Crystal, Space group, System, Functional, Remark, Result, experiment
Be3SSe2TeZn, No. 8, "(010) surface plane, t_film = 11.4 Å", DFT (PBE), -, mean nearest-neighbour distance 2.207 Å; extent of the slab's atomic coordinates along the surface normal 10.91 Å; separation of the closest pair of atoms 2.021 Å, -
GaO4P, No. 82, "(100) surface plane, t_film = 9.9 Å", DFT (PBEsol), -, mean nearest-neighbour distance 1.588 Å; extent of the slab's atomic coordinates along the surface normal 9.189 Å; separation of the closest pair of atoms 1.461 Å, -
Al3Cu, No. 164, "(10-10) surface plane, t_film = 4.8 Å", EAM (force field), -, surface formation energy 1.0 J/m², -
Pt2Sn2TiZr, No. 160, -, DFT (r2SCAN), -, a 4.447 Å; c-axis lattice parameter 21.80 Å, -
CrCuS2, No. 160, "(11-20) surface plane, t_film = 6.9 Å", DFT (r2SCAN), -, VBM depth below vacuum 5.0 eV, -
GeSb2Te4, No. 160, -, r2SCANh, -, computed largest energy gap near the Fermi level 0.604 eV; computed energy gap between occupied and unoccupied states 0.604 eV, -
TiSn3S6Se2, Cm, "Cl substituting for Se (next to 2 Sn and 1 Ti), 1 in 4", DFT (PBEsol), -, a 12.41 Å; b lattice parameter 7.489 Å; c-axis lattice parameter 7.210 Å; average nearest-neighbor distance at the 3-coordinate dopant site 2.709 Å; change in cell volume per atom 0.014 %, -
BiLa2O2, No. 139, "neutral La-site vacancy, 25-atom supercell", DFT (PBEsol), -, density of states N(E) averaged over approximately EF ± 0.4 eV 0.276 states/eV per atom, -
O3ScY, No. 155, "N substituting for O (site 1 of 2), 1 of 18 replaced", DFT (PBEsol), -, substitutional energy 5.5 eV, -
HfTi3Si2Ge2, Fmmm, -, LDA (VWN), -, computed bandgap energy 0.0 eV, -
AsGa4P3, No. 160, -, DFT (PBE), -, computed largest energy gap near the Fermi level 1.325 eV; computed energy gap between occupied and unoccupied states 1.325 eV, "GaP0.75As0.25 (alloy, F-43m): band gap = 2.12 eV (300 K, indirect, single-crystal epitaxial film, optical measurement)"
Fe3Ni2, No. 166, "(0001) surface plane, t_film = 8.1 Å", DFT (PBEsol), -, vacuum work function 3.9 eV, -
Mo2Se7TeW2, No. 6, -, GLLB-SC, doubtful, electron effective mass 0.58 m_e, -
GaIn3SeTe3, No. 71, -, WC, -, enthalpy of formation -0.3 eV/atom, -
CdMgO3Zn, No. 8, "neutral O-site vacancy (next to 2 Cd, 1 Mg and 1 Zn), 36-atom supercell", DFT (r2SCAN), -, average outward movement of the atoms coordinating the defect site -0.123 Å; max. displacement of host atoms 0.356 Å, -
ScAl2N3, Cm, -, DFT (LDA), -, average nearest-neighbor distance around Sc (CN = 4) 2.055 Å, -
InLa2Ni2, No. 127, "(100) surface plane, t_film = 3.8 Å", DFT (PBEsol), -, mean nearest-neighbour distance 2.500 Å; extent of the slab's atomic coordinates along the surface normal 2.983 Å; separation of the closest pair of atoms 2.417 Å, -
AlGaSb2, No. 160, "(11-20) surface plane, t_film = 6.6 Å", PBE+D3(BJ), doubtful: the gap is so narrow that the bands may be crossed or inverted, "computed direct gap Eg,dir 0.337 eV", -
GaP, -, "(110) surface plane, t_film = 5.8 Å", PET-OMat-S (machine-learned potential), -, surface formation energy 0.8 J/m², "surface energy = 1.9 J/m² (zinc-blende, (110) face)"
HfTe4Ti, -, "neutral Hf-site vacancy in a sheet, pure-element reservoirs, 36-atom supercell", SevenNet-0 (machine-learned potential), -, energy of formation 2.9 eV, -
CsCl-type AlRu, -, -, DFT (PBEsol), -, volume 13 A^3/atom, volume = 13.39 Å³/atom (diffraction)
Al2AsP, No. 160, "Te substituting for As, 1 of 7 replaced", PBE+D3, -, computed largest energy gap near the Fermi level 1.418 eV; computed energy gap between occupied and unoccupied states 0.000 eV, -
GeSi10Sn, No. 8, "neutral Si-site vacancy (site 1 of 10), pure-element reservoirs, 36-atom supercell", PET-OMat-S (machine-learned potential), -, energy of formation 2.5 eV, -
MgO8Rh4Zn, No. 216, -, DFT (LDA), -, electron effective mass 0.52 m_e, -